DFT results

Task: estimate the PBEsol result for monoclinic Sr₂MgIn₃ (No. 8).
Answer: atomic volume 29.1 Å³/atom

Q: What does SevenNet-l3i5 (machine-learned potential) give for Sc5RhAu4 (P4/mmm)?
A: The atomic volume is 19.3 Å³/atom.

Q: What does r2SCAN give for orthorhombic MnCo₅Ga₆ (No. 65) (remark: doubtful)?
A: The enthalpy of formation is -0.17 eV per atom.

Q: What does PBEsol give for orthorhombic LaSO (No. 64) (-3.6% biaxial strain parallel to (010), zero out-of-plane strain)?
A: The calculated electronic band gap is 1.46 eV.
In experiments on LaSO (Cmce), the optical gap is 2.56 eV (the onset of absorption within the sulphur pairs, at an unstated temperature, by diffuse reflectance, on a powder).

Task: estimate the SevenNet-l3i5 (machine-learned potential) result for tetragonal Gd₂NBi (No. 129).
Answer: atomic volume 23.9 Å³/atom

Q: What does PET-OMat-S (machine-learned potential) give for hexagonal SrGa₂P₂ (No. 194)?
A: The incompressibility is 60 GPa.

Task: estimate the HSE06 result for MgHgZn2Te4 (Amm2) (-1% biaxial strain in the (010) plane).
Answer: calculated E_g^dir 1.374 eV, E_strained − E_unstrained 1.658 meV per atom and mean in-plane stress σ_∥ (positive = tensile) -0.797 GPa

Task: estimate the SevenNet-l3i5 (machine-learned potential) result for tetragonal BaSrCa₂Se₈ (No. 89).
Answer: enthalpy of formation -1.33 eV per atom

Task: estimate the r2SCAN result for orthorhombic CaTlSn₄ (No. 71).
Answer: density ρ 7.188 g/cc, average nearest-neighbor distance 3.168 angstrom, unit-cell parameter a 5.432 angstrom, unit-cell parameter b 6.539 angstrom, length of lattice vector c 9.357 angstrom and mean distance between the thallium site and the 10 closest atoms 3.461 angstrom

Task: estimate the r2SCAN+rVV10 result for rhombohedral manganese disulphide (MnS₂) (No. 166) (remark: doubtful: it includes the strain energy of another functional's geometry).
Answer: enthalpy of formation -0.85 eV per atom
In the lab, MnS2 (Pa-3) shows a formation enthalpy of -53.5 kcal/mol (298 K).

Q: What does HSE12 give for Ca2CoNi3 (C2/m)?
A: The magnetic moment is 0.15 Bohr magnetons per atom.

Task: estimate the r2SCAN result for tetragonal La₄Tl₂O (No. 139).
Answer: enthalpy of formation -1.21 eV per atom

Task: estimate the PBEsol result for hexagonal TiAgGa (No. 194) (remark: without LO-TO splitting).
Answer: highest Γ-point phonon frequency 236 cm-1

Task: estimate the PBEsol result for rhombohedral Au₂PSe (No. 166).
Answer: density of states within about 0.2 eV of the Fermi energy 0.466 states/eV per atom and mean carrier speed at the Fermi energy 8.105 10⁵ m/s

Task: estimate the rSCAN result for rhombohedral Ag₆AsPS₆ (No. 146).
Answer: average electron effective mass 0.48 m₀

Q: What does PBEsol give for tetragonal Lu₄FeMg₃ (No. 123)?
A: The enthalpy of formation is -0.03 eV per atom.

Task: estimate the r2SCAN+rVV10 result for trigonal CoAu₂CuSn₄ (No. 156).
Answer: density of states within about 0.2 eV of the Fermi energy 0.398 states/eV per atom

Task: estimate the MACE-MPA-0 (machine-learned potential) result for cubic VPd₇ (No. 225).
Answer: incompressibility 162 GPa

Task: estimate the HSE06 result for orthorhombic SrSO (No. 44).
Answer: density ρ 3.543 g/cc, average nearest-neighbor distance 1.930 angstrom, unit-cell parameter a 4.489 angstrom, unit-cell parameter b 6.009 angstrom, length of lattice vector c 4.715 angstrom and mean distance between the strontium site and the 2 closest atoms 2.453 angstrom

Q: What does vdW-DF3-opt1 give for zinc gallium oxide spinel (uniaxial ε_[001] = +1.6%, ε_⊥ = 0)?
A: The E_strained − E_unstrained is 1.450 meV per atom and the uniaxial stress (+ tensile, − compressive) is 3.929 GPa.

Q: What does r2SCAN give for trigonal NaLiZnO₂ (No. 156)?
A: The atomic volume is 10.7 Å³/atom.

Q: What does PET-MAD-S 1.6 (machine-learned potential) give for monoclinic BaSrHfS₄ (No. 11)?
A: The atomic volume is 28.9 Å³/atom.

Q: What does WC give for cubic Cs₂LaRuO₆ (No. 225)?
A: The enthalpy of formation is -1.78 eV per atom.

Task: estimate the HSE06 result for PbHgTe2 (C2/m) (remark: doubtful: it includes the strain energy of another functional's geometry).
Answer: enthalpy of formation -0.24 eV per atom